## S$_6$Sn$_2$Zr, 2D sheet, with the lattice vectors of TiSn$_2$S$_6$
PBE results
ionization potential: 6.50 eV

## B1 AgCl, +1% biaxial (001) strain at constant perpendicular cell length
PBEsol+D3(BJ) results
electron effective mass m*: 0.25 m₀
expt.: unstrained AgCl (Fm-3m): electron mass = 0.43 m_e

## tetragonal MgO$_6$Sr$_2$W (space group I4/m, tetragonal), (001) plane strained biaxially by -1%
PBEsol results
electron effective mass m*: 1.20 m₀

## tetragonal HfO$_2$ (space group I4$_1$/amd, tetragonal), with the lattice vectors of TiO$_2$
PBEsol results
static dielectric constant: 15.1
expt.: unstrained HfO2 (phase not stated): static permittivity = 24

## L11 CuNi
WC results
remark: doubtful
DOS within ~0.2 eV of E$_F$: 0.924 states/eV per atom

## RuRh2Ni3Al6 (space group Pmm2)
PBEsol results
volume: 12.5 Å³/atom

## rutile CoF$_2$, +1.6% biaxial (001) strain at constant perpendicular cell length
PBEsol results
remark: doubtful
strain-induced change in total energy: 4.134 meV/atom

## SOD-MgO
PBE results
remark: without LO-TO splitting
highest-frequency Γ mode without LO–TO splitting: 671 cm^-1
expt.: MgO (rocksalt, Fm-3m): highest zone-centre phonon = 401 cm⁻¹ (powder, IR absorption)

## Sn2GeSi2 (space group R3m)
PBEsol results
lattice constant a: 4.194 Å
cell length c: 51.43 Å
density ρ: 4.658 g/cm³
average distance from each atom to its closest neighbor: 2.531 Å
minimum distance from Ge to its nearest neighbors: 2.389 Å
distance from Ge to its farthest first-shell neighbor: 2.656 Å

## monoclinic ordered NiSi$_{0.25}$Ge$_{0.75}$ (space group P2$_1$/m, monoclinic), (010) plane strained biaxially by +0.8%
LDA results
DOS within ~0.4 eV of E$_F$: 0.290 states/eV per atom
strain-induced change in total energy: 0.959 meV/atom
average in-plane normal stress (+ tensile, − compressive): 1.171 GPa

## SbO2 (space group Pna21)
SCAN results
remark: doubtful: it includes the strain energy of another functional's geometry
formation energy per atom: -1.54 eV/atom
expt.: formation enthalpy = -907.5 kJ/mol for Sb2O4 (cervantite, 298.15 K)

## triclinic ordered Ba$_{0.75}$Sr$_{0.25}$MoO$_4$ (space group P1, triclinic), +1.5% biaxial (010) strain at constant perpendicular cell length
PET-OMAD-S (machine-learned potential) results
strain-induced change in total energy: 3.036 meV/atom
average in-plane normal stress (+ tensile, − compressive): 1.985 GPa

## orthorhombic ordered Zr$_{0.5}$Ti$_{0.5}$Sn (space group Pmn2$_1$, orthorhombic), -2.25% biaxial (010) strain at constant perpendicular cell length
r2SCAN results
average distance from each atom to its closest neighbor: 2.774 Å
minimum distance from Zr to its nearest neighbors: 2.835 Å
distance from Zr to its farthest first-shell neighbor: 3.217 Å

## SrNi2Al9 (space group P6/mmm)
PBE results
formation energy per atom: -0.36 eV/atom

## S$_2$Se$_2$SnZr, 2D sheet, under an in-plane biaxial strain of +1%
r2SCAN results
calculated bandgap: 0.41 eV

## marcasite FeS$_2$ (space group Pnnm, orthorhombic)
r2SCAN results
electron effective mass m*: 1.55 m₀